Formula, Space group, System, Theory, Remark, Result, experiment
TeMo₃O₁₂, "Pm, No. 6", -, rVV10, -, mass per unit volume 4.913 g/cm3; mean nearest-neighbour distance 1.812 angstrom; a-axis lattice constant 3.887 angstrom; cell parameter along the b axis 3.762 angstrom; lattice constant c 14.04 angstrom; cell angle beta (conventional cell) 90.61 degrees, -
NbIr₃, "Pm-3m, No. 221", -, PBEsol, -, a-axis lattice constant 3.882 angstrom; mass per unit volume 19.00 g/cm3; mean nearest-neighbour distance 2.745 angstrom, "a = 3.893 Å (diffraction), density 18.8 g/cm³ (L12)"
PdCuSn8, C222, on the lattice of PdAuSn8, TPSS, -, density of states within about 0.2 eV of the Fermi energy 0.425 states/eV per atom, -
ordered Ge₀.₅Si₀.₅C, "P-4m2, No. 115", -2.25% biaxial strain in the (001) plane, GLLB-SC, -, theoretical bandgap energy 2.30 eV, -
ordered Ti₀.₅Zr₀.₅O₂, "I-4m2, No. 119", -, PBE0, -, theoretical bandgap energy 4.41 eV, "Ti0.5Zr0.5O2 (alloy, Pbcn): band gap 3.65 eV (diffuse reflectance at room temperature)"
ordered Sn₀.₅Ge₀.₅, "R3m, No. 160", +1% biaxial strain in the (0001) plane, MACE-MPA-0 (machine-learned potential), -, strain energy E_s 1.369 meV/atom; average of the two in-plane principal stresses (tension taken as positive) 0.727 GPa, -
anti-Ruddlesden-Popper Sr₄P₂O, -, -, PBE, -, mean atomic volume 26.8 Å3/atom, -
RuMn₃O₈, "Pm, No. 6", -, PBEsol, not the ground state; doubtful, density of states within about 0.4 eV of the Fermi energy 0.260 states/eV per atom; spin polarisation in the vicinity of the Fermi level 33.91 %; largest local magnetic moment (spin contribution) 2.458 Bohr magnetons, -
B2 AuZn, -, -, optB86b-vdW, without LO-TO splitting, highest-frequency Γ mode without LO–TO splitting 137 cm^-1, -
aluminum niobate, "Pnc2, No. 30", "-2.25% biaxial strain in the (100) plane, other dimensions held", HSE03, -, theoretical lowest direct bandgap 4.694 eV, -
NbZr₂TiO₈, "P-4m2, No. 115", -, PBE, -, a-axis lattice constant 3.557 angstrom; lattice constant c 10.44 angstrom; mass per unit volume 5.674 g/cm3; mean nearest-neighbour distance 2.023 angstrom, -
SnSi3O8, Fmm2, at 2 GPa, PBE, -, average electron effective mass 0.88 m₀, -
LiNbO3-type magnesium titanate, "R3c, No. 161", -, SevenNet-0 (machine-learned potential), -, mean atomic volume 10.6 Å3/atom, MgTiO3 (R-3): volume 10.25 Å³/atom (diffraction)
WC-type chromium monocarbide, -, -1% biaxial strain in the (0001) plane, PBEsol, -, density of states within about 0.2 eV of the Fermi energy 0.300 states/eV per atom; avg. Fermi velocity v_F 3.981 10⁵ m/s; strain energy E_s 3.828 meV/atom; average of the two in-plane principal stresses (tension taken as positive) -7.620 GPa, -
TaPtTe4, P2/m, -, PBE+D3(BJ), -, density of states within about 0.2 eV of the Fermi energy 0.596 states/eV per atom, -
NaV₂S₄, "P2/m, No. 10", -, MACE-MPA-0 (machine-learned potential), -, mean atomic volume 19.1 Å3/atom, -
VTiSi₂, "Cmmm, No. 65", +3% uniaxial strain along [001], LDA, -, density of states within about 0.2 eV of the Fermi energy 0.638 states/eV per atom; avg. Fermi velocity v_F 3.247 10⁵ m/s; uniaxial stress σ (positive in tension) 4.432 GPa, -
TiTaO4, Cmmm, -, WC, -, mean atomic volume 11.1 Å3/atom, -
TaNb3As2P2, Cm, -, r2SCAN, -, a-axis lattice constant 12.10 angstrom; cell parameter along the b axis 3.377 angstrom; lattice constant c 6.819 angstrom; mass per unit volume 8.345 g/cm3; mean nearest-neighbour distance 2.557 angstrom; cell angle beta (conventional cell) 106.4 degrees, -
Ga₃O₄, "Fd-3m, No. 227", "+1.6% uniaxial strain along [001], other dimensions held", PBE, -, density of states within about 0.4 eV of the Fermi energy 0.207 states/eV per atom; strain energy E_s 1.841 meV/atom; uniaxial stress σ (positive in tension) 3.188 GPa, -
NbSiC₂, "P6₃mc, No. 186", -, r2SCAN, -, theoretical bandgap energy 0.00 eV, -
TaMoSeTe₃, "P-3m1, No. 164", -, LDA (VWN), doubtful, density of states within about 0.4 eV of the Fermi energy 0.462 states/eV per atom, -
AlIn₃PAs₃, "Pm, No. 6", at 4.5 GPa, PBE, -, mean atomic volume 25.2 Å3/atom, -
ordered In₀.₅Ga₀.₅S, "P-6m2, No. 187", -, PBE+D3(BJ), -, average electron effective mass 0.16 m₀, -